| compound | symmetry | case | method | V/N [Å^3/atom] | measured |
|---|---|---|---|---|---|
| Ti | P6/mmm, no. 191 | P = 2 GPa | GFN1-xTB (tight binding) | 18.0 | Ti (P63/mmc) at ambient pressure: volume 17.64 Å³/atom (diffraction) |